| Formula | Space group | Case | Method | Remark | E_form [eV per atom] | observed |
|---|---|---|---|---|---|---|
| MoReS2Se2 | P-6m2 | - | SevenNet-0 (machine-learned potential) | doubtful: it includes the strain energy of another functional's geometry | -0.50 | - |
| monoclinic HoGdPt2Ge4 | C2/m, #12 | - | PBE+U | - | -0.84 | - |
| ZrTiSi2 | Pmm2 | - | PET-OMAD-S (machine-learned potential) | doubtful | -0.60 | - |
| NiPt | P3m1 | spins ferromagnetic | PBE | - | -0.02 | NiPt (P4/mmm): formation enthalpy = -19 kJ/mol, or -0.096 eV/atom (298 K, calorimetry) |
| rhombohedral GST-124 | R3m, #160 | - | LDA | - | -0.10 | GeSb2Te4 (layered tetradymite-like, R-3m): formation enthalpy = -79.14 kJ/mol (298 K, silver-saturated, extrapolated from 455-505 K, EMF of galvanic cells) |
| InAlO3 | R-3c | - | PBE | - | -2.20 | - |
| orthorhombic ordered ZrNCl0.5Br0.5 | Pmm2, #25 | - | PET-OMat-S+D3(BJ) (machine-learned potential) | - | -1.92 | - |
| tetragonal BaAl2ZrO6 | P4/mmm, #123 | - | PBE | - | -2.85 | - |
| SrPbSn2O6 | P4/mmm | - | r²SCAN | - | -2.00 | - |
| rhombohedral ordered Ge1.5Si1.5C | R3m, #160 | - | PET-OMat-S (machine-learned potential) | - | 0.44 | - |
| rhombohedral TaWMoC3 | R3, #146 | - | r²SCAN | doubtful: it includes the strain energy of another functional's geometry | -0.23 | - |
| tetragonal Sr2NbSnO6 | P4/mmm, #123 | - | PBE | doubtful: it includes the strain energy of another functional's geometry | -2.47 | - |
| Li2MnF6 | P42/mnm | - | PBEsol | - | -2.68 | - |
| tetragonal Ag2CaNI | P4/mmm, #123 | - | PET-MAD-S 1.6 (machine-learned potential) | - | -0.33 | - |
| rhombohedral Zr3VC2N2 | R3m, #160 | - | PBEsol | - | -1.26 | - |
| LuAl3O6 | R3 | - | WC | doubtful: it includes the strain energy of another functional's geometry | -3.14 | - |